[r²SCAN] Th2Si (I4/mcm, #140): enthalpy of formation = -0.55 eV per atom
[Boltzmann equation in PET-MAD, on a structure that the potential relaxed and DFT didn't] zinc tin phosphide (P-4m2, #115), temperature: 300, grain: 20: κ_C/(κ_P + κ_C) at room temperature (phonon BTE, ML potential) = 0.06 %, 4ph share of the total scattering rate of heat-carrying phonons at room temperature (phonon BTE with an ML potential) = 17.4 %, phonon mean free path at 50% cumulative lattice thermal conductivity at room temperature (BTE, machine-learning potential) = 370.5 nm, κ_L along a at room temperature (MLIP, BTE) = 45.16 W m⁻¹ K⁻¹, lattice contribution to the thermal conductivity along b at room temperature (Boltzmann transport, ML interatomic potential) = 45.16 W m⁻¹ K⁻¹, c-axis lattice thermal conductivity at room temperature from the Boltzmann transport equation with a machine-learned potential = 41.24 W m⁻¹ K⁻¹; vs experiment: ZnSnP2 (I-42d): thermal conductivity 4.2 W/(m K) (polycrystal, 300 K, flash thermal diffusivity)